First-principles data

[BLYP] C1 K1 N1 O1 (R3m, no. 160), (11-20) slab, d_slab = 6.2 Å: calculated smallest direct gap = 4.450 eV
[OFR2] Ag2 S6 Ti1 V2 (C2/m, no. 12) (remark: doubtful: it includes the strain energy of another functional's geometry): formation energy = -0.90 eV/atom
[SevenNet-l3i5 (machine-learned potential)] antiperovskite Sr3SnO (Pm-3m), S substituting for O, 1 in 7: substitution energy = 2.19 eV
[DFT (PBEsol)] CuAl2-type Ta2Ni, Au at the Ni position (Au_Ni), substituted fraction x = 1/8: density of states within about 0.4 eV of the Fermi level = 0.882 states/eV per atom
[r2SCAN+rVV10] chalcopyrite CuGaSe2, Hf at the Cu position (Hf_Cu), substituted fraction x = 1/8 (remark: doubtful: the moment doesn't fit the electron count, so bands are partly filled on this k-mesh): net spin moment of the cell = 1.824 μB, largest spin moment on one atom = 0.593 μB
[HSE06 hybrid DFT] Ir1 Pt1 Si1 (F-43m, no. 216), As at the Si position (As_Si), substituted fraction x = 1/8: density of states within about 0.4 eV of the Fermi level = 0.245 states/eV per atom
[r2SCAN meta-GGA] CuHg2GaSe4 (I-4): lattice constant a = 5.928 Å, lattice constant c = 11.55 Å
[vdW-DF3-opt1] Al3 Ba1 Zn1, thin (100)-oriented layer, ca. 13 Å thick: work function = 3.67 eV
[r2SCAN meta-GGA] CdO (Pm-3n): volume = 20.3 Å³/atom [experiment: CdO (Fm-3m): volume = 12.95 Å³/atom (diffraction)]
[r2SCAN meta-GGA] Br1 Cs1 (P6_3/mmc, no. 194): volume = 48.5 Å³/atom
[r2SCAN meta-GGA] Ta1 V2 (P6_3/mmc, no. 194): lattice constant a = 5.068 Å, lattice constant c = 8.043 Å, density = 10.50 g/cm³, mean distance to the nearest neighbour = 2.624 Å, shortest distance between two atoms = 2.487 Å
[r2SCAN+rVV10] Al2 B1 Fe6 (P-62m, no. 189), neutral B-on-Al antisite (B_Al), 27-atom simulation cell: density of states within about 0.4 eV of the Fermi level = 0.472 states/eV per atom, spin polarisation near the Fermi level = -49.84 %, net spin moment of the cell = 43.72 μB, largest spin moment on one atom = 2.720 μB
[DFT (PBEsol)] Ge2 W1 (Cmcm, no. 63): volume = 15.2 Å³/atom
[TM] Ca3 La1 Zn8 (P3, no. 143), neutral Zn vacancy (V_Zn) (site 3 of 4), 36-atom simulation cell: density of states within about 0.4 eV of the Fermi level = 0.511 states/eV per atom
[r2SCAN meta-GGA] HfNb2Sb (Cmcm), (001) surface, 7.1 Å film: work function = 3.95 eV
[rev-vdW-DF2] Sc2CS (P63/mmc): density of states within about 0.2 eV of the Fermi level = 0.062 states/eV per atom